Computed values

Within PBEsol, rhombohedral AuSr$_2$As [R-3m] is found to have a calculated minimum vertical band gap of 0.383 eV.
Within PBEsol, wurtzite BP (under uniaxial strain of -1.6% in the [11-20] direction) is found to have an E$_{strain}$ of 3.848 meV atom⁻¹ and a uniaxial normal stress (compression negative) of -6.702 GPa.
tetragonal HgLaSbO [P4/nmm] was studied in MACE-MPA-0 (machine-learned potential), where its incompressibility equals 62 GPa.
Within PET-OMAD-S (machine-learned potential), trigonal AlNb$_3$CN [P-3m1] is found to have an enthalpy of formation of -0.77 eV per atom.
Within HISS, quaternary Heusler CrFeCoGe [F-43m] is found to have a magnetic moment per atom of 1.68 μB per atom. In the lab, it shows a saturation moment per atom of 0.75 μB (polycrystal, 5 K, M(H) in a PPMS).
Within PBEsol, orthorhombic MoTa$_2$ [Cmcm] is found to have a lowest ω$_{opt}$(Γ) (< 0 if imaginary) of 115.7 1/cm.
delafossite CoPtO$_2$ (+2.4% (0001) biaxial strain) was studied in SCAN, where its E$_{strain}$ equals 16.88 meV atom⁻¹ and its direction-averaged in-plane stress σ$_{ip}$ (positive for tension) equals 10.86 GPa.
Within r2SCAN, Ta2WMo3 [P4/mmm] is found to have a product of resistivity and electron mean free path along the c direction of 9.001 10⁻¹⁶ Ω m².
rock-salt ZnS [Fm-3m] was studied in r2SCAN, where its mean atomic volume equals 16.2 Å³ per atom. In the lab, ZnS (10-layer polytype, P63mc) shows a volume of 19.76 Å³/atom (diffraction).
InGa3As2Sb2 [Amm2] (at 6 GPa) was studied in r2SCAN, where its longest Ga bond length in the first coordination shell equals 2.570 Å and its volume strain ε$_V$ equals -8.308 %.
Within r2SCAN, triclinic PdGe$_2$TeS$_4$Se [P1] (remark: doubtful: it includes the strain energy of another functional's geometry) is found to have an enthalpy of formation of -0.25 eV per atom.
Within r2SCAN, anatase HfO$_2$ [I4$_1$/amd] (under uniaxial strain of +1% in the [001] direction) is found to have a calculated VBM–CBM gap of 5.10 eV. As measured, unstrained HfO2 (phase not stated) has a band gap of 6.0 eV.
half-Heusler TiIrAs [F-43m] (+0.5% biaxial strain in the (001) plane) was studied in vdW-DF-C09, where its calculated minimum vertical band gap equals 0.930 eV.
Within r2SCAN, KBiO2 [C2/c] is found to have a mean nearest-neighbour (NN) distance of potassium for a coordination number of 6 of 2.807 Å.
Within PBEsol, ZnSiAs2 [R3m] (at 6 GPa) (remark: without LO-TO splitting) is found to have a highest-frequency Γ mode without LO–TO splitting of 455 1/cm.
Within LDA, rhombohedral LuLiSiCO$_6$ [R3] is found to have a mean atomic volume of 10.8 Å³ per atom.